Within PBE, the (001) surface of Ruddlesden-Popper Ba2PbO4 (I4/mmm) (20.1 Å film) is found to have a VBM depth below vacuum of 3.98 eV.

Within HSE06@PBE, the (11-20) facet of InAlO3 (R3c) (slab thickness = 5.2 Å) is found to have a VBM depth below vacuum of 7.65 eV.

A two-dimensional (2D) nanosheet of Sn2Pt2Se7S was studied in revPBE (remark: doubtful), where its VBM depth below vacuum equals 5.38 eV.

The (11-20) surface of AlBN2 (P3m1) (8.6 Å film) was studied in PBEsol, where its VBM depth below vacuum equals 5.17 eV.

Within rSCAN, the (11-20) facet of ordered Ga0.5Al0.5N (R3m) (slab thickness = 7.9 Å) is found to have a VBM depth below vacuum of 5.90 eV.

The (100) facet of Li3PS4 (lithium tetrathiophosphate) (I-42m) (slab thickness = 8.3 Å) was studied in PBEsol0, where its VBM depth below vacuum equals 6.88 eV.

A sheet of Ge2SbAlSe5 (P3m1) (1 layer) was studied in LDA (remark: doubtful), where its VBM depth below vacuum equals 5.74 eV.

Within PBE, the (010) facet of ordered Ge0.5Si0.5O2 (Cmmm) (slab thickness = 12.3 Å) is found to have a VBM depth below vacuum of 7.76 eV.

A sheet of ZrSnS4 (P2/m) (3 layers) was studied in r2SCAN+D3(BJ), where its VBM depth below vacuum equals 6.89 eV.

Within PBEsol, the (11-20) facet of GaAl2N3 (P-3m1) (slab thickness = 5.8 Å) is found to have a VBM depth below vacuum of 4.66 eV.

The (11-20) facet of CuPt-ordered In0.5Al0.5P (R3m) (slab thickness = 10.1 Å) was studied in LDA, where its VBM depth below vacuum equals 5.56 eV.

The (110) facet of chalcopyrite zinc silicon diphosphide (slab thickness = 5.7 Å) was studied in HSE06@PBE, where its VBM depth below vacuum equals 5.95 eV.

Within LDA, a two-dimensional (2D) nanosheet of WS2 (tungsten(IV) sulfide) (P63/mmc) (2 monolayers) is found to have a VBM depth below vacuum of 5.44 eV. Measurements on WS2 (R3m) find an ionisation energy of 5.74 eV (film, 1 layer).

Within PW91, a two-dimensional (2D) nanosheet of GeBi2Te4 (R-3m) (layer count 1) is found to have a VBM depth below vacuum of 4.48 eV.

Within LDA, a sheet of SiC is found to have a VBM depth below vacuum of 5.33 eV.

The (10-10) facet of h-magnesium monoxide (P63/mmc) (slab thickness = 18.1 Å) was studied in LAK, where its VBM depth below vacuum equals 5.60 eV. Measurements on MgO (Fm-3m) find an ionisation energy of 6.7 eV (MIES).

The (100) facet of Cd3SSe2 (I-4m2) (slab thickness = 6.5 Å) was studied in HSE06@PBE, where its VBM depth below vacuum equals 6.25 eV.

A two-dimensional (2D) nanosheet of Sn3S4Se2 was studied in HSE06@PBE (remark: doubtful), where its VBM depth below vacuum equals 6.56 eV.

The (100) facet of ordered InAs0.2Sb0.8 (I-4m2) (slab thickness = 9.3 Å) was studied in PBE, where its VBM depth below vacuum equals 4.60 eV.

Within PBE, the (10-10) facet of In2GaAl3N6 (P31m) (slab thickness = 9.9 Å) is found to have a VBM depth below vacuum of 5.23 eV.

Within HSE06@PBE, the (11-20) facet of ilmenite-type magnesium metasilicate (slab thickness = 9.6 Å) is found to have a VBM depth below vacuum of 8.06 eV.

The (010) facet of delta-caesium lead triiodide (slab thickness = 7.1 Å) was studied in PBEsol, where its VBM depth below vacuum equals 5.87 eV. When CsPbI3 (orthorhombic perovskite, Pnma) is measured, the ionisation energy is 6.25 eV (film, UPS with fitted band onset).

Within r²SCAN, the (110) facet of ordered Sc0.6In0.4N (I4/mmm) (slab thickness = 4.6 Å) is found to have a VBM depth below vacuum of 4.18 eV.

The (100) facet of ZrO2 (zirconium(IV) oxide) (Pca21) (slab thickness = 7.9 Å) was studied in HSE06@PBE, where its VBM depth below vacuum equals 8.51 eV.